Computed values

| compound | space group | system | method | result | lab value |
|---|---|---|---|---|---|
| ordered Zr1.5Ti0.5N | No. 6 | -2.4% isotropic strain within the (010) plane | PBEsol | lattice parameter a 5.151 Å; b 3.260 Å; lattice parameter c 10.23 Å; theoretical density 6.758 g/cm^3; mean nearest-neighbour distance 2.127 Å; minimum first-shell distance around Ti 2.035 Å | - |
| BiAlSb2Te6 | No. 160 | +1.6% isotropic strain within the (0001) plane | r²SCAN+D3(BJ) | lattice parameter a 4.292 Å; lattice parameter c 60.69 Å; theoretical density 6.407 g/cm^3; mean nearest-neighbour distance 2.983 Å; minimum first-shell distance around Al 2.795 Å; longest Al–neighbour distance in the first coordination sphere 3.014 Å | - |
| Si6CGe5 | No. 156 | -1.5% isotropic strain within the (0001) plane | PBEsol | lattice parameter a 3.748 Å; lattice parameter c 18.84 Å; theoretical density 3.938 g/cm^3; mean nearest-neighbour distance 2.258 Å; minimum first-shell distance around Si 1.900 Å; longest Si–neighbour distance in the first coordination sphere 2.393 Å | - |
| Ni3Ag3Al2 | Pmm2 | -2% biaxial strain in the (001) plane | PBE | lattice parameter a 4.257 Å; b 5.412 Å; lattice parameter c 4.853 Å; theoretical density 8.223 g/cm^3; mean nearest-neighbour distance 2.610 Å; minimum first-shell distance around Ni 2.539 Å | - |
| MgHfHg6 | P-6m2 | -1.5% uniaxial strain along [0001] | r2SCAN | lattice parameter a 6.470 Å; lattice parameter c 4.736 Å; theoretical density 13.60 g/cm^3; mean nearest-neighbour distance 2.987 Å; minimum first-shell distance around Hg 2.984 Å; longest Hg–neighbour distance in the first coordination sphere 3.326 Å | - |
| T′-phase Pr2CuO4 | - | pressure: 5 GPa | PBE | lattice parameter a 3.935 Å; lattice parameter c 11.73 Å; theoretical density 7.483 g/cm^3; mean nearest-neighbour distance 2.170 Å; minimum first-shell distance around Pr 2.321 Å; longest Pr–neighbour distance in the first coordination sphere 2.601 Å | Pr2CuO4 (T', I4/mmm) at ambient pressure: a = 3.948 Å (single crystal) |
| CuPtNiGa | No. 216 | - | PBE | lattice parameter a 5.954 Å; theoretical density 12.18 g/cm^3; mean nearest-neighbour distance 2.578 Å | - |
| Mo3MnC3 | No. 63 | - | PBE | lattice parameter a 2.854 Å; b 9.699 Å; lattice parameter c 10.61 Å | - |
| HfZrO4 | Cmmm | +3% biaxial strain in the (001) plane | PBEsol | lattice parameter a 7.032 Å; b 7.047 Å; lattice parameter c 3.165 Å; theoretical density 7.066 g/cm^3; mean nearest-neighbour distance 2.094 Å; minimum first-shell distance around Hf 2.087 Å | - |
| L10 FePt | P4/mmm | at 10 GPa | PBE | lattice parameter a 2.687 Å; lattice parameter c 3.710 Å; theoretical density 15.56 g/cm^3; mean nearest-neighbour distance 2.655 Å; minimum first-shell distance around Fe 2.655 Å; longest Fe–neighbour distance in the first coordination sphere 2.687 Å | FePt (P4/mmm) at ambient pressure: a = 2.722, c = 3.7 Å; FePt (tetraferroplatinum, P4/mmm) at ambient pressure: density 15.07 g/cm³ |
| Ba3ZrTi2O9 | No. 38 | - | r2SCAN | lattice parameter a 12.06 Å; b 5.834 Å; lattice parameter c 5.871 Å; theoretical density 5.972 g/cm^3; mean nearest-neighbour distance 2.107 Å | - |
| HfZrTiN3 | P3m1 | +0.75% biaxial strain in the (0001) plane | PBEsol | lattice parameter a 3.160 Å; lattice parameter c 7.588 Å; theoretical density 9.097 g/cm^3; mean nearest-neighbour distance 2.197 Å; minimum first-shell distance around Ti 2.149 Å; longest Ti–neighbour distance in the first coordination sphere 2.194 Å | - |
| VO2 | I4/mmm | +2% uniaxial strain along [001] | PBEsol | lattice parameter a 9.703 Å; lattice parameter c 5.892 Å; theoretical density 1.986 g/cm^3; mean nearest-neighbour distance 1.764 Å; minimum first-shell distance around V 1.763 Å; longest V–neighbour distance in the first coordination sphere 1.765 Å | unstrained VO2 (P21/c): density 4.65 g/cm³ |
| trigonal Te | No. 152 | uniaxial [1-100] strain of -1.5% | PBE+D3(BJ) | lattice parameter a 4.266 Å; lattice parameter c 5.998 Å; theoretical density 6.659 g/cm^3; mean nearest-neighbour distance 2.917 Å; minimum first-shell distance around Te 2.917 Å; longest Te–neighbour distance in the first coordination sphere 2.922 Å | unstrained Te (hexagonal A8, P3121): a = 4.457, c = 5.926 Å; unstrained Te (metallic, P3121): density 6.25 g/cm³ (293 K) |
| ordered WSe1.5Te0.5 | No. 44 | -3.6% isotropic strain within the (010) plane | PBE+D3(BJ) | lattice parameter a 3.213 Å; b 26.73 Å; lattice parameter c 5.553 Å; theoretical density 10.20 g/cm^3; mean nearest-neighbour distance 2.549 Å; minimum first-shell distance around Se 2.516 Å | - |
| LaSbTe | P4/nmm | +0.8% biaxial strain in the (110) plane | PBE | lattice parameter a 4.435 Å; lattice parameter c 9.719 Å; theoretical density 6.745 g/cm^3; mean nearest-neighbour distance 3.208 Å; minimum first-shell distance around Te 3.252 Å; longest Te–neighbour distance in the first coordination sphere 3.413 Å | unstrained LaSbTe (P4/nmm): a = 4.399, c = 9.566 Å (single crystal, 273 K, single-crystal X-ray diffraction) |
| HgAlO2 | No. 166 | - | PBEsol | lattice parameter a 2.881 Å; lattice parameter c 19.31 Å; theoretical density 9.317 g/cm^3; mean nearest-neighbour distance 2.142 Å; minimum first-shell distance around Al 1.923 Å; longest Al–neighbour distance in the first coordination sphere 1.923 Å | - |
| Au2AlPbO4 | P-6m2 | +3% biaxial strain in the (0001) plane | PBE | lattice parameter a 3.279 Å; lattice parameter c 25.43 Å; theoretical density 9.705 g/cm^3; mean nearest-neighbour distance 2.091 Å; minimum first-shell distance around Al 2.076 Å; longest Al–neighbour distance in the first coordination sphere 2.077 Å | - |
| ordered Hf0.5Zr0.5Ta0.5Nb0.5S4 | No. 10 | - | PBE+D3(BJ) | lattice parameter a 6.011 Å; b 3.447 Å; lattice parameter c 11.46 Å; theoretical density 5.595 g/cm^3; mean nearest-neighbour distance 2.484 Å; lattice angle β of the conventional cell 90.14 ° | - |
| ordered Zr0.75Hf0.25O2 | No. 38 | - | PBEsol | lattice parameter a 3.579 Å; b 7.155 Å; lattice parameter c 10.33 Å; theoretical density 7.285 g/cm^3; mean nearest-neighbour distance 2.071 Å; minimum first-shell distance around O 2.061 Å | - |
| ordered Cs0.5K0.5Fe2As2 | No. 65 | uniaxial [100] strain of -1.5% | PBE | lattice parameter a 5.231 Å; b 15.16 Å; lattice parameter c 5.312 Å; theoretical density 5.479 g/cm^3; mean nearest-neighbour distance 2.580 Å; minimum first-shell distance around Fe 2.342 Å | - |
| AlInPAs | R3m | - | PBE | lattice parameter a 4.135 Å; lattice parameter c 20.20 Å; theoretical density 4.125 g/cm^3; mean nearest-neighbour distance 2.453 Å; minimum first-shell distance around In 2.555 Å; longest In–neighbour distance in the first coordination sphere 2.670 Å | - |
| AlBP2 | No. 156 | +2% isotropic strain within the (0001) plane | r2SCAN | lattice parameter a 3.578 Å; lattice parameter c 17.84 Å; theoretical density 2.512 g/cm^3; mean nearest-neighbour distance 2.113 Å; minimum first-shell distance around B 1.984 Å; longest B–neighbour distance in the first coordination sphere 2.163 Å | - |
| RbI3 | No. 139 | - | PBEsol | lattice parameter a 4.737 Å; lattice parameter c 14.55 Å; theoretical density 4.741 g/cm^3; mean nearest-neighbour distance 3.350 Å | - |